Zn2Sn2GeO8 (C2/m, no. 12) was studied in PBEsol, where its calculated smallest direct gap equals 1.257 eV. NaLaHf2O6 (P4/mmm, no. 123) (under 9 GPa) was studied in PBE, where its calculated smallest direct gap equals 3.761 eV. In experiments on CaCl2 (Pnnm), the band gap is 10.5 eV (single crystal, XPS and quantum yield). orthorhombic calcium chloride (Pnnm, no. 58) was studied in PBE0, where its calculated smallest direct gap equals 7.757 eV. A freestanding sheet of WTeSe was studied in PBE (remark: doubtful: the gap is so narrow that the bands may be crossed or inverted), where its calculated smallest direct gap equals 0.255 eV. Measurements on YNbO4 (monoclinic fergusonite, C2/c) at ambient pressure find a band gap of 4.55 eV (powder, UV-vis diffuse reflectance). yttrium niobate (P-4m2, no. 115) (under 16 GPa) was studied in HSEsol, where its calculated smallest direct gap equals 3.410 eV. Within GW (G₀W₀@LDA), tetragonal PTO (P4mm, no. 99) ([110] axis strained by +1.6%, remaining dimensions unchanged) is found to have a calculated smallest direct gap of 3.715 eV. Experiment gives BaTiO3 (Pm-3m) at ambient pressure a band gap of 3.41 eV (thermal gap from high-temperature equilibrium conductivity (above 600 C), conductivity minimum vs PO2). Within GW (G₀W₀@PBE), cubic BTO (Pm-3m, no. 221) (under 1.5 GPa) is found to have a calculated smallest direct gap of 3.150 eV. Within LDA+SOC, ordered Hf0.5Zr0.5SSe (P3m1, no. 156) ((0001) plane strained biaxially by +2.4%, remaining dimensions unchanged) is found to have a calculated smallest direct gap of 0.914 eV. Within PBE, InGaScAlO6 (Cm) is found to have a calculated smallest direct gap of 2.701 eV. Within HSE06@PBE, orthorhombic Ag2SO4 (Fddd) (-3% biaxial strain in the (100) plane, other dimensions held) is found to have a calculated smallest direct gap of 3.330 eV. Ga2AlAs2Sb (Imm2, no. 44) ([100] axis strained by +2.25%, remaining dimensions unchanged) was studied in PBE0@PBE, where its calculated smallest direct gap equals 1.520 eV. ScSbTe3 (Cc) was studied in PBE, where its calculated smallest direct gap equals 0.776 eV.